First-principles data

formula & symmetry & system & method & average volume per atom [Å³/atom] & measured \\
\hline
rhombohedral perovskite potassium niobate & - & +1% biaxial strain in the (0001) plane & LAK & 13.8 & unstrained KNbO3 (P4mm): volume = 12.98 Å³/atom (diffraction) \\
SrPtCuZn & R3m & +2.4% uniaxial strain along [1-100] & HSEsol & 21.3 & - \\
K6O2S & P-31m & at 3 GPa & HSE06 & 26.9 & - \\
InAuZrCl6 & P3m1 & - & PBEsol & 33.0 & - \\